Computed values

Tb2Te4O11 (C2/c) by DFT-HSE06 → high-frequency dielectric constant 4.19, refractive index 2.05, Δn 0.270, sub-bandgap reflectance 0.118, optical polarizability 30.6 Å³ per formula unit
Rb2NaRhF6 (Fm-3m) by DFT-r2SCAN → high-frequency dielectric constant 2.32, lattice contribution to the static dielectric constant 3.23, refractive index 1.52, Δn 0.000, sub-bandgap reflectance 0.043, optical polarizability 11.1 Å³ per formula unit
tetragonal TaVO$_5$ (P4/n, tetragonal) by DFT-r2SCAN → high-frequency dielectric constant 4.97, lattice contribution to the static dielectric constant 17.7, refractive index 2.23, Δn 0.237, sub-bandgap reflectance 0.145, optical polarizability 12.4 Å³ per formula unit
Mg6SeS5 (C2/m) by DFT-HSE06 → high-frequency dielectric constant 5.11, refractive index 2.26, Δn 0.000, sub-bandgap reflectance 0.149, optical polarizability 29.9 Å³ per formula unit
alpha-Y2Si2O7 (P-1) by DFT-HSE06 → high-frequency dielectric constant 3.17, refractive index 1.78, Δn 0.032, sub-bandgap reflectance 0.079, optical polarizability 13.2 Å³ per formula unit [experiment: Y2Si2O7 (phase not stated): refractive index 1.744 (at 589 nm, greatest principal value)]
tetragonal AgHg$_2$AlS$_4$ (I-42m, tetragonal) by DFT-r2SCAN → high-frequency dielectric constant 6.97, lattice contribution to the static dielectric constant 8.99, refractive index 2.64, Δn 0.031, sub-bandgap reflectance 0.203, optical polarizability 29.9 Å³ per formula unit
orthorhombic Al$_2$SnS$_4$ (Cccm, orthorhombic) by DFT-r2SCAN (remark: has imaginary modes) → high-frequency dielectric constant 6.68, refractive index 2.59, Δn 0.228, sub-bandgap reflectance 0.196, optical polarizability 24.8 Å³ per formula unit, maximum polar-mode LO frequency ω$_{LO}$ 512 cm^-1
orthorhombic BaAg$_2$GeS$_4$ (I222, orthorhombic) by DFT-r2SCAN → high-frequency dielectric constant 5.89, lattice contribution to the static dielectric constant 5.84, refractive index 2.43, Δn 0.188, sub-bandgap reflectance 0.173, optical polarizability 28.3 Å³ per formula unit
monoclinic AgSnGeO$_5$ (C2/c, monoclinic) by r2SCAN and HSE06 (remark: has imaginary modes) → high-frequency dielectric constant 4.59, refractive index 2.14, Δn 0.401, sub-bandgap reflectance 0.132, optical polarizability 13.1 Å³ per formula unit, maximum polar-mode LO frequency ω$_{LO}$ 851 cm^-1
SnGe3Te4 (Pmn21) by r2SCAN and r2SCAN+rVV10 (remark: has imaginary modes) → high-frequency dielectric constant 41.5, refractive index 6.44, Δn 1.709, sub-bandgap reflectance 0.535, optical polarizability 50.7 Å³ per formula unit, maximum polar-mode LO frequency ω$_{LO}$ 157 cm^-1
tetragonal NH$_4$AgWS$_4$ (I-4, tetragonal) by r2SCAN and r2SCAN+rVV10 (remark: has imaginary modes) → high-frequency dielectric constant 5.03, refractive index 2.24, Δn 0.260, sub-bandgap reflectance 0.147, optical polarizability 25.0 Å³ per formula unit, maximum polar-mode LO frequency ω$_{LO}$ 3375 cm^-1
MgC2O4·2H2O (Fddd) by r2SCAN and r2SCAN+rVV10 (remark: has imaginary modes) → high-frequency dielectric constant 2.27, refractive index 1.51, Δn 0.192, sub-bandgap reflectance 0.041, optical polarizability 8.94 Å³ per formula unit, maximum polar-mode LO frequency ω$_{LO}$ 3606 cm^-1
SrCuCoF6 (C2) by DFT-HSE06 → high-frequency dielectric constant 2.17, refractive index 1.47, Δn 0.047, sub-bandgap reflectance 0.037, optical polarizability 8.59 Å³ per formula unit
LaY7O12 (C2/c) by DFT-HSE06 → high-frequency dielectric constant 3.54, refractive index 1.88, Δn 0.003, sub-bandgap reflectance 0.094, optical polarizability 33.6 Å³ per formula unit
orthorhombic AlO(OH) (Cmc2$_1$, orthorhombic) by DFT-HSE06 → high-frequency dielectric constant 2.71, refractive index 1.65, Δn 0.025, sub-bandgap reflectance 0.060, optical polarizability 2.74 Å³ per formula unit [experiment: refractive index 1.661 (at 589 nm, greatest principal value, optical mineralogy); AlO(OH) (diaspore, Pnma): size of the birefringence 0.048 (at 589 nm, gamma minus alpha)]
BaCu2S2 (I4/mmm) by DFT-r2SCAN → high-frequency dielectric constant 8.38, lattice contribution to the static dielectric constant 14.3, refractive index 2.89, Δn 0.117, sub-bandgap reflectance 0.237, optical polarizability 16.2 Å³ per formula unit
orthorhombic Sr$_2$LaNbN$_4$ (Pmn2$_1$, orthorhombic) by DFT-r2SCAN → high-frequency dielectric constant 5.54, lattice contribution to the static dielectric constant 8.73, refractive index 2.35, Δn 0.151, sub-bandgap reflectance 0.163, optical polarizability 22.4 Å³ per formula unit
monoclinic AgBi$_2$Se$_3$F (P2$_1$/m, monoclinic) by DFT-r2SCAN → high-frequency dielectric constant 14.1, refractive index 3.75, Δn 0.837, sub-bandgap reflectance 0.335, optical polarizability 33.6 Å³ per formula unit, maximum polar-mode LO frequency ω$_{LO}$ 260 cm^-1
hexagonal AgAuAl$_2$O$_4$ (P-6m2, hexagonal) by DFT-r2SCAN → high-frequency dielectric constant 6.47, lattice contribution to the static dielectric constant 4.46, refractive index 2.54, Δn 0.385, sub-bandgap reflectance 0.190, optical polarizability 13.7 Å³ per formula unit
monoclinic TcO$_2$ (P2$_1$/c, monoclinic) by r2SCAN and HSE06 → high-frequency dielectric constant 8.82, lattice contribution to the static dielectric constant 7.97, refractive index 2.97, Δn 0.300, sub-bandgap reflectance 0.246, optical polarizability 5.58 Å³ per formula unit
monoclinic Bi$_2$WO$_6$ (C2/m, monoclinic) by DFT-HSE06 → high-frequency dielectric constant 5.72, refractive index 2.39, Δn 0.148, sub-bandgap reflectance 0.168, optical polarizability 18.2 Å³ per formula unit
monoclinic SrMoF$_7$ (P2$_1$, monoclinic) by r2SCAN+U and HSE06 → high-frequency dielectric constant 2.50, lattice contribution to the static dielectric constant 6.72, refractive index 1.58, Δn 0.038, sub-bandgap reflectance 0.051, optical polarizability 9.26 Å³ per formula unit
trigonal AgScP$_2$Se$_6$ (P-31c, trigonal) by DFT-HSE06 → high-frequency dielectric constant 6.97, refractive index 2.64, Δn 0.520, sub-bandgap reflectance 0.203, optical polarizability 38.6 Å³ per formula unit
orthorhombic Ba$_5$Ta$_2$O$_{10}$ (Cmc2$_1$, orthorhombic) by DFT-r2SCAN (remark: has imaginary modes) → high-frequency dielectric constant 3.94, refractive index 1.98, Δn 0.058, sub-bandgap reflectance 0.109, optical polarizability 34.5 Å³ per formula unit, maximum polar-mode LO frequency ω$_{LO}$ 802 cm^-1